Simulation summary

RhPt (space group #166) | r2SCAN | volume 14.5 Å³ per atom
RhPd15Cu4 (space group P4/mmm) | r2SCAN | volume 14.3 Å³ per atom
Y$_{5}$MgZn$_{6}$ (space group #71) | r2SCAN | volume 21.8 Å³ per atom
Sr$_{2}$Ni(PO$_{4}$)$_{2}$ (space group #14) | r²SCAN+U | volume 13.4 Å³ per atom; vs observed: volume = 13.19 Å³/atom (298 K, diffraction)